Computed values

sX-LDA run on C12H8O4S4 [C2221, no. 20], biaxial ε_∥ = +1.2%, (001) plane finished: theoretical minimum direct band gap = 2.108 eV
rVV10 run on Fe2PtNiN [P4/mmm], at 10 GPa finished: density of states within about 0.2 eV of the Fermi energy = 0.821 states/eV per atom, spin polarization near E_F = -61.12 %, largest atomic spin magnetic moment = 2.422 μ_B, magnetocrystalline anisotropy energy (MAE, easy axis positive) = 0.292 meV per atom, magnetocrystalline anisotropy energy per unit volume (positive values favor an easy axis) = 4.213 MJ/m³, orbital magnetic moment μ_L of the most magnetic species = 0.041 μ_B
HSE06+D3 run on Al2NAs [Pmma] finished: theoretical minimum direct band gap = 0.714 eV
r2SCAN run on LaGa6Al [P4/mmm], +2% uniaxial strain along [110] finished: a = 4.669 Å, lattice parameter c = 7.322 Å, density = 6.082 g/cc, average nearest-neighbor distance = 2.653 Å, shortest Al nearest-neighbour distance = 2.669 Å, distance from Al to its farthest first-shell neighbor = 2.669 Å
LDA run on Mo3PtS4Te4 [P2/m, no. 10] (remark: doubtful: it includes the strain energy of another functional's geometry) finished: enthalpy of formation = -0.36 eV per atom
MS1 run on Ir2GaB [Cmcm, no. 63] finished: density of states within about 0.2 eV of the Fermi energy = 0.277 states/eV per atom
PET-OMAD-S+D3(BJ) (machine-learned potential) run on NbSCl2 [C2, no. 5] finished: volume per atom = 21.4 Å3/atom
r2SCAN run on Mg2SnSiN4 [I-4], -1% uniaxial strain along [001] finished: theoretical minimum direct band gap = 2.982 eV
SCAN run on Mg5PdIn2 [I4/mmm, no. 139], biaxial ε_∥ = +0.5%, (001) plane (remark: doubtful) finished: density of states within about 0.2 eV of the Fermi energy = 0.312 states/eV per atom
DSH run on C5H10CdN4O4S2 [P212121, no. 19], 2 GPa finished: theoretical minimum direct band gap = 6.848 eV
rev-vdW-DF2 run on Ag9Li [Pmmm, no. 47] (remark: doubtful: the k-mesh, or the interpolation on it, may be too coarse) finished: density of states within about 0.2 eV of the Fermi energy = 0.271 states/eV per atom
PBEsol run on cobalt phosphosulphide [P21/c, no. 14] finished: volume per atom = 13.0 Å3/atom
PET-MAD-S 1.6+D3(BJ) (machine-learned potential) run on CsK2I3 [P-3m1, no. 164] finished: K_0 = 12 GPa
BEEF-vdW run on TiNi4Cd3 [I4/mmm, no. 139] finished: enthalpy of formation = -0.07 eV per atom
r2SCAN run on Sc2Bi4O9 [C2/m, no. 12] finished: volume per atom = 16.2 Å3/atom
PBEsol run on Sr2Pd3CuBi4 [P-4m2, no. 115], uniaxially strained by -2.4% along [100] finished: volume per atom = 24.6 Å3/atom
PET-OMat-S (machine-learned potential) run on Sc2FeVO6 [R3] finished: volume per atom = 11.2 Å3/atom
r2SCAN run on CrNbO3 [R-3c] finished: enthalpy of formation = -2.26 eV per atom
WC run on TaFe [Pm-3m, no. 221], magnetic configuration: parallel finished: volume per atom = 14.0 Å3/atom
PBEsol run on HfNb3In2 [P1, no. 1] finished: density of states within about 0.4 eV of the Fermi energy = 0.772 states/eV per atom
Hartree-Fock run on stannous bromide [P42/mnm, no. 136] (remark: doubtful: it includes the strain energy of another functional's geometry) finished: relative total energy (Pnma phase taken as zero) = 1.04 meV per atom
sX-LDA run on monoclinic digallium triselenide finished: theoretical minimum direct band gap = 1.766 eV [experimental value: band gap 1.98 eV (β, 300 K, electrical)]
r2SCAN run on CsInS2 [R-3m, no. 166] finished: hole eff. mass (directional harmonic avg.) = 0.744 m₀
r2SCAN+D3(BJ) run on 1T-NbS2 [P-3m1], -0.5% uniaxial strain along [0001] finished: theoretical band gap = 0.00 eV [experimental value: unstrained NbS2 (P63/mmc): band gap 0 eV (a metal, no gap)]